Compound; Space group; Case; Theory; Remark; Calculated direct gap Eg,dir [eV]; measured
Pb2ZrSnO6 (lead zirconium tin oxide); I4mm, no. 107; +1% biaxial (001) strain at constant perpendicular cell length; GGA-PBE; -; 2.619; -
ordered Al0.5Ga1.5O3; Cm, no. 8; (001) plane strained biaxially by +0.75%; GGA-PBEsol; -; 2.584; Al0.5Ga1.5O3 (alloy, monoclinic beta, C2/m): band gap = 5.15 eV (film, XPS energy loss onset)
GaP; Pa-3; -; HSE06@PBE; -; 0.767; GaP (F-43m): smallest direct gap = 2.9 eV
ordered Ge0.25Si0.75O2; P2/m, no. 10; (010) plane strained biaxially by +1%; HSE03; -; 5.499; -
NiAs2 (nickel diarsenide); C2/c, no. 15; uniaxially strained by +1% along [001]; r2SCANh; doubtful: the k-points may have missed a band edge, or a crossing of bands; 1.339; unstrained NiAs2 (β, rammelsbergite, marcasite type, Pnnm): band gap = 0.05 eV (ceramic, approximate thermal gap from 400-500 K data, sintered sample, resistivity versus temperature)
ordered Mg0.5Zn0.5Cl2; C2/m, no. 12; -; HSE06@PBE; -; 5.913; -
GeSb2S4; -; nanosheet; PW91; doubtful: the gap is so narrow that the bands may be crossed or inverted; 0.385; -
HgGa2S4 (mercury thiogallate); I-4, no. 82; in the HgGa2Se4 lattice; HSE06@PBE; -; 2.148; unstrained HgGa2S4 (I-4): smallest direct gap = 2.85 eV (single crystal, 300 K, approximate, onset of direct transitions, Schottky barrier photosensitivity spectrum)